Task: estimate the LDA result for InAlO3 in #161 (+1% [1-100] uniaxial strain).
Answer: computed direct gap E_g,dir 2.393 eV

Q: What does LDA give for B2 AuZn in Pm-3m?
A: The mean atomic volume is 14.9 A^3/atom.
Measurements on it find a volume of 15.48 Å³/atom (diffraction).

Q: What does PBEsol give for zinc-blende Si0.5Sn0.5 (at 2 GPa)?
A: The H − H(I-4m2) is -61.33 meV/atom.

Task: estimate the GLLB-SC result for Cd2ZnCl6 in #12 (+1.6% biaxial strain parallel to (010), zero out-of-plane strain) (remark: doubtful).
Answer: hole eff. mass (directional harmonic avg.) 2.287 m0

Task: estimate the r2SCAN result for NiCuAl2 in #123.
Answer: average DOS within approximately ±0.2 eV of the Fermi level 0.221 states/eV per atom and avg. Fermi velocity v_F 9.166 10⁵ m/s

Q: What does LDA give for zirconium orthogermanate (ZrGeO4) in #119 (remark: without LO-TO splitting)?
A: The highest optical phonon frequency at Γ is 739 cm-1.
In the lab, ZrGeO4 (I41/a) shows a highest zone-centre phonon of 802 cm⁻¹ (powder, Raman spectroscopy).

Task: estimate the PET-OMat-S (machine-learned potential) result for InGa3Al2P6 in #115 (-3% (110) biaxial strain).
Answer: energy relative to the unstrained structure 15.39 meV/atom and mean in-plane stress σ_∥ (positive = tensile) -3.934 GPa

Q: What does MACE-MPA-0 (machine-learned potential) give for Zn4ZrP2As2 in #123?
A: The E_f is -0.28 eV per atom.

Task: estimate the PBEsol result for BaAl2HfO6 in #123.
Answer: computed direct gap E_g,dir 2.535 eV

Task: estimate the PET-MAD-S 1.6 (machine-learned potential) result for WMo2N3 in #12 (+2% (001) biaxial strain).
Answer: energy relative to the unstrained structure 12.25 meV/atom and mean in-plane stress σ_∥ (positive = tensile) 9.517 GPa

Task: estimate the PBEsol result for ordered In0.25Ga0.75P in #160 (+3% biaxial strain parallel to (0001), zero out-of-plane strain) (remark: doubtful).
Answer: direction-averaged optical dielectric constant 11.95 and long-wavelength index of refraction (isotropic average) 3.457

Q: What does PBE give for ordered GaAs0.25P0.75 in #38?
A: The lowest zone-center optical phonon frequency (negative if imaginary) is 68.57 cm-1.

Task: estimate the WC result for Pd5NiTe6 in #164 (-0.75% [0001] uniaxial strain).
Answer: average DOS within approximately ±0.4 eV of the Fermi level 0.581 states/eV per atom

Task: estimate the RPBE result for ordered Si0.5Ge0.5 in #194 (remark: doubtful: it includes the strain energy of another functional's geometry).
Answer: energy per atom referenced to the R-3m structure 348.5 meV/atom

Q: What does PBEsol give for TaSi3C4 in #156 (-0.8% [11-20] uniaxial strain)?
A: The average DOS within approximately ±0.4 eV of the Fermi level is 0.158 states/eV per atom, the energy relative to the unstrained structure is 1.005 meV/atom and the uniaxial stress (tension positive) is -3.125 GPa.

Task: estimate the PBEsol result for Pd2In3 in #12 (at 0.5 GPa).
Answer: average DOS within approximately ±0.2 eV of the Fermi level 0.404 states/eV per atom

Task: estimate the PBE result for FePt2Ni in P4/mmm (+2% uniaxial strain along [001]).
Answer: net magnetization 1.17 μB per atom

Task: estimate the PET-OMat-S (machine-learned potential) result for Si7C in Amm2 (-3.6% biaxial strain in the (001) plane, other dimensions held).
Answer: energy relative to the unstrained structure 34.50 meV/atom and mean in-plane stress σ_∥ (positive = tensile) -9.301 GPa

Q: What does PBEsol give for La2PbSnO6 in #148 (+2% (0001) biaxial strain)?
A: The energy relative to the unstrained structure is 10.03 meV/atom and the mean in-plane stress σ_∥ (positive = tensile) is 5.176 GPa.

Q: What does PBEsol give for PbCaSb4O12 in #162?
A: The E_f is -1.72 eV per atom.

Q: What does PBE give for Gd2CoGa4Al4 in #123 (shear strain of +1.2% between the [110] and [001] directions)?
A: The mean distance to the closest neighbouring atom is 2.744 angstrom, the shortest center-to-vertex distance in the Co coordination polyhedron is 2.481 angstrom and the maximum first-shell bond length around cobalt is 2.501 angstrom.

Q: What does PBEsol give for MnFe4Pt2Co3 in #6?
A: The net magnetization is 2.09 μB per atom.

Q: What does r²SCAN+rVV10 give for AlB2N3 in Fmm2 (remark: doubtful: it includes the strain energy of another functional's geometry)?
A: The E_f is -1.09 eV per atom.

Task: estimate the r2SCAN result for Cr3MnSe4 in #10 (remark: not the ground state).
Answer: average DOS within approximately ±0.2 eV of the Fermi level 0.479 states/eV per atom, spin polarization around the Fermi energy 30.38 % and highest spin moment of any atom 4.121 μ_B

Q: What does LDA give for CoNi3Si8 in #47 (remark: doubtful)?
A: The average DOS within approximately ±0.4 eV of the Fermi level is 0.218 states/eV per atom.

Q: What does PBE give for hexagonal vanadium diboride (+0.8% [1-100] uniaxial strain)?
A: The lowest zone-center optical phonon frequency (negative if imaginary) is 459.8 cm-1.

Q: What does r²SCAN+rVV10 give for CsCl-type LiAg in #221?
A: The average DOS within approximately ±0.2 eV of the Fermi level is 0.273 states/eV per atom.

Q: What does AM05 give for HfTaNb2N4 in #156 (remark: doubtful: it includes the strain energy of another functional's geometry)?
A: The E_f is -1.36 eV per atom.

Task: estimate the LDA result for an atomically thin sheet of ordered ZrS0.5Se1.5.
Answer: ionisation energy 5.79 eV

Q: What does PBE give for CuGaC2O6 in #148?
A: The mean atomic volume is 9.9 A^3/atom.

Task: estimate the PBE result for B2 W0.5Mo0.5 in #221.
Answer: average DOS within approximately ±0.2 eV of the Fermi level 0.520 states/eV per atom, avg. Fermi velocity v_F 6.226 10⁵ m/s, direction-averaged Drude plasma frequency 7.363 eV and direction-averaged resistivity scaling figure of merit (ρ_0λ) 7.346 10⁻¹⁶ Ω m²

Task: estimate the PBE result for Hf2Ti3VN6 in Cm (+1.5% uniaxial strain along [001]).
Answer: average DOS within approximately ±0.4 eV of the Fermi level 0.409 states/eV per atom